According to PBE+D3(BJ), TiZrS4 (P3m1) (+1.5% uniaxial strain along [11-20]) has a volume of 20.6 Å³/atom.

At the PET-OMAD-S (machine-learned potential) level, MgLa2Ni2 (P4/mbm) (+1% equibiaxial strain in (001)) shows a volume of 21.8 Å³/atom.

According to GGA-PBE, MgZnO2 (Pmn21) has a volume of 12.3 Å³/atom.

At the SevenNet-l3i5 (machine-learned potential) level, Ni3Fe (Pmmn) shows a volume of 10.9 Å³/atom. In the lab, Ni3Fe (Pm-3m) shows a volume of 11.14 Å³/atom (diffraction).